Calculated properties

Formula, Symmetry, Case, Functional, Remark, Result, observed
hexagonal InGaO₃, "P6₃/mmc, No. 194", -, r²SCAN+rVV10, -, density 6.76 g/cm³; energy above competing phases -5 meV/atom; cohesive energy 4.88 eV/atom, -
SrRh2Bi2, I4/mmm, -, r2SCAN meta-GGA, the magnetic order is undecided, largest atomic moment 0.40 μB; magnetisation 0.09 T; size of the spin polarisation at Fermi level 4 %; lead of parallel spins over the best other order 0.7 meV per magnetic atom, -
rhombohedral PbMgZn₂Te₄, "R3m, No. 160", -, r2SCAN meta-GGA, -, theoretical band gap 1.79 eV, -
cubic ScZrZn₂, "Fm3̄m, No. 225", -, r2SCAN meta-GGA, -, theoretical band gap 0.00 eV, -
tetragonal LiScO₂ (lithium scandate), "I4₁/amd, No. 141", temperature: 300, "Boltzmann equation in PET-MAD, on a structure that the potential relaxed and DFT didn't", -, "mean lattice thermal conductivity at 300 K by the Boltzmann equation in a learned potential 6.57 W/(m K); lattice thermal conductivity in its best direction at 300 K by the Boltzmann equation in a learned potential 7.02 W/(m K); lattice thermal conductivity in its worst direction at 300 K by the Boltzmann equation in a learned potential 5.68 W/(m K); ratio of the best direction's lattice thermal conductivity to the worst's at 300 K by the Boltzmann equation in a learned potential 1.24; mean lattice thermal conductivity with one isotope of each element at 300 K by the Boltzmann equation in a learned potential 6.60 W/(m K); mean width of the phonons, as a share of their frequency, at 300 K by the Boltzmann equation in a learned potential 6.5 %", -
tetragonal NbW, "P4/nmm, No. 129", -, r2SCAN meta-GGA, -, phonon-limited resistivity at 300 K 5.5 μΩ cm, -
Sb2TeSe2, R-3m, -, r²SCAN+rVV10, -, energy of formation -0.20 eV/atom, -
hexagonal LiBaP, "P6₃/mmc, No. 194", carriers: electrons, "PBEsol, with HSE06's band energies", -, "acoustic phonons' share of the electrons' resistance, to the nearest 5% 5 %; electrons' density-of-states mass on HSE06's bands 1.26 mₑ", -
tetragonal Pd₅CdP, "P4/mmm, No. 123", -, r2SCAN meta-GGA, -, density 10.35 g/cm³; energy above competing phases -44 meV/atom; cohesive energy 4.06 eV/atom; states at Fermi level 0.30 per eV per atom, -
rhombohedral RbLiGe₂I₆, "R3, No. 146", -, r2SCAN meta-GGA, -, volume 41.1 Å³/atom, -
orthorhombic Ni₂PtIn₃, "Cmmm, No. 65", -, r2SCAN meta-GGA, -, volume 18.2 Å³/atom, -
cubic Cs₂InAlCl₆, "Fm3̄m, No. 225", -, r²SCAN+rVV10, -, "highest vibration at Γ, without the longitudinal shift 317 cm⁻¹; strongest Raman line between 120 and 400 cm⁻¹ 299 cm⁻¹; scattering efficiency of the strongest Raman line between 120 and 400 cm⁻¹ 462.9 10⁻⁹ per cm and steradian; scattering efficiency of all the Raman lines between 120 and 400 cm⁻¹, longitudinal ones aside 877.9 10⁻⁹ per cm and steradian; share of the strongest Raman line between 120 and 400 cm⁻¹ in the spectrum's area 53 %", -
RbInClF, Cc, -, r2SCAN meta-GGA, -, density 3.54 g/cm³; cohesive energy 3.31 eV/atom, -
RbTlC4O4, C2/m, -, r2SCAN meta-GGA, -, net moment 0.00 μB/atom, -
tetragonal Tc₂Al, "I4/mmm, No. 139", -, r2SCAN meta-GGA, -, phonon-limited resistivity at 300 K along the best direction in r2SCAN 12.25 μΩ cm, -
rhombohedral K₃Au₃As₂, "R3̄m, No. 166", -, r2SCAN meta-GGA, -, theoretical Kane energy of the transition across the least direct gap 3.65 eV, -
orthorhombic ZnGeN₂ (zinc germanium nitride), "Pmc2₁, No. 26", -, r2SCAN meta-GGA, -, density-of-states mass of the electrons 0.20 mₑ; electron mass in the lightest direction 0.19 mₑ; electron mass in the heaviest direction 0.22 mₑ; electrons' distance to the next band at their edge 2.13 eV; density-of-states mass of the holes 1.86 mₑ; hole mass in the lightest direction 0.36 mₑ, -
ZnGeAsP, Cc, -, r2SCAN meta-GGA, -, electronic permittivity by r2SCAN 11.82, -
RbTeO3, Fm-3m, -, r2SCAN meta-GGA, -, net moment 0.00 μB/atom, -
CsCuSeO3, P21/m, -, HSE06 hybrid DFT, -, theoretical band gap 4.11 eV, -
chalcopyrite silver aluminium sulfide, -, -, r²SCAN+D4, -, volume 21.0 Å³/atom, volume 20.80 Å³/atom (diffraction)
trigonal PbLaSbO₆, "P312, No. 149", -, r2SCAN meta-GGA, -, electronic permittivity by r2SCAN 4.09, -
monoclinic KI₂Cl, "P2/m, No. 10", -, r²SCAN+rVV10, -, volume 39.9 Å³/atom, -
monoclinic Mg₄Tl₃Ge₄, "C2/m, No. 12", -, "r²SCAN, from the optical spectrum", -, plasma energy of the free electrons 4.82 eV, -
orthorhombic ScNbB₄, "Pmmm, No. 47", -, r2SCAN meta-GGA, -, plasma energy in r2SCAN 3.95 eV; resistivity at 300 K of a square wire 8 nm wide in r2SCAN 31.6 μΩ cm; phonon-limited resistivity at 77 K by Ziman's formula in r2SCAN 0.52 μΩ cm; rise of the phonon-limited resistivity with temperature at 300 K 0.495 % per K; Drude lifetime of the electrons at 300 K in r2SCAN 35.7 fs; ratio of the highest to the lowest resistivity by direction in r2SCAN 1.03, -
orthorhombic ZrBr₄ (zirconium tetrabromide), "Cmmm, No. 65", -, r2SCAN meta-GGA, -, electronic permittivity 4.13, -
orthorhombic Mg₄BeSi₁₀O₂₅, "Ccc2, No. 37", -, r2SCAN meta-GGA, -, net moment 0.00 μB/atom, -
monoclinic ordered HgI₁.₅Cl₀.₅, "C2, No. 5", -, HSE06+D3, -, net moment 0.00 μB/atom, -
tetragonal Ti₂CN, "I4₁/amd, No. 141", -, "phonons alone in r²SCAN, at 300 K", -, mean free path of electrons at 300 K in r2SCAN 7.3 nm, -
tetragonal Ba₂ZnH₂, "I4/mmm, No. 139", -, r²SCAN+rVV10, -, energy of formation -0.38 eV/atom, -
tetragonal RbCu₄S₃, "P4/mmm, No. 123", -, r2SCAN meta-GGA, -, density 5.04 g/cm³; energy above competing phases 10 meV/atom; cohesive energy 3.67 eV/atom; states at Fermi level 0.47 per eV per atom, "density 4.975 g/cm³ (tetragonal, X-ray density)"
monoclinic GdAsP₄, "P2₁/m, No. 11", -, r2SCAN meta-GGA, -, largest atomic moment 7.04 μB; magnetisation 0.00 T; lead of parallel spins over the best other order -3 meV per magnetic atom, -